Simulation summary

Rb2WCl6 (Fm-3m), on the lattice of Rb2WBr6 by PET-OMat-S (machine-learned potential) → bulk modulus 4 GPa
rhombohedral BaTiO3 (R3m), -1% uniaxial strain along [0001] by DFT-PBE → unit cell dimension a 5.754 Å, c-axis length 7.026 Å, ρ 5.767 g cm⁻³, mean nearest-neighbour (NN) spacing 2.060 Å, min. Ba–1NN distance 2.792 Å, longest center-to-vertex distance in the Ba coordination polyhedron 2.954 Å; vs experiment: unstrained BaTiO3 (R3m): a = 5.656, c = 6.953 Å (diffraction); unstrained BaTiO3 (tetragonal, P4mm): density 6.08 g/cm³ (293 K)
ordered In0.5Ga0.5Te, isolated sheet by DFT-PBEsol (remark: without LO-TO splitting) → top zone-centre optical mode 250 1/cm
MnCoAl2 intermetallic (P4/mmm) by DFT-PBEsol → volume per atom 11.8 A^3/atom
cesium gold fluoride CsAuF2 (R-3m), using the CsAgF2 cell parameters by r2SCAN+D3(BJ) (remark: doubtful) → orientationally averaged effective hole mass (harmonic average) 2.692 mₑ
TiMo3N4 (P-6m2), +2% biaxial strain in the (11-20) plane by DFT (r2SCAN) → volume per atom 10.2 A^3/atom
ordered Sr0.5Ca0.5HfO3 (P4/mmm) by DFT-PBE → average electron effective mass 0.50 mₑ
ordered Sc0.75In0.25N (C2/c) by PW91 (remark: doubtful: it includes the strain energy of another functional's geometry) → energy relative to the C2/m ordering with 42% unlike pairs -0.517 meV/atom
cadmium zinc oxide CdZn6O7 (Imm2), biaxially strained by +0.8% in the (010) plane by MACE-MPA-0 (machine-learned potential) → strain-induced change in total energy 0.955 meV/atom, average in-plane stress (σxx + σyy)/2 (tensile > 0) 1.472 GPa
MgMn6Ga2Sn4 intermetallic (P6/mmm) by DFT-PBE → E_form -0.03 eV per atom
zinc-blende CuCl (F-43m), R3m before relaxation by PBE+D3(BJ)+U → volume per atom 19.2 A^3/atom; vs experiment: volume 19.90 Å³/atom (diffraction)
Be2RbBO3F2 (R32) by DFT-PBEsol → calculated band-gap energy 5.85 eV; vs experiment: optical gap 8.18 eV (UV absorption edge)
ordered Hf0.5Zr0.5O2 (P2_1), (001) biaxial strain, ε∥ = +2.4%, ε⊥ = 0 by PW91 → calculated Eg (direct) 4.080 eV
magnesium zinc oxide MgZn5O6 (P3m1), biaxially strained by +2% in the (0001) plane by DFT-PBEsol → volume per atom 12.1 A^3/atom
beta-MgPd3 (Pm-3m) by DFT-PBEsol → DOS near EF (about ±0.2 eV) 0.994 states/eV per atom, mean magnitude of the group velocity on the Fermi surface 3.575 10⁵ m/s, G_VRH 48.06 GPa, Young's modulus (Voigt–Reuss–Hill average) 130.4 GPa, single-crystal elastic constant C11 184.4 GPa, single-crystal elastic constant C12 135.7 GPa
strontium lead titanium oxide SrPbTi2O6 (P4/mmm), at a pressure of 6 GPa by DFT-PBE (remark: doubtful) → orientationally averaged effective hole mass (harmonic average) 1.421 mₑ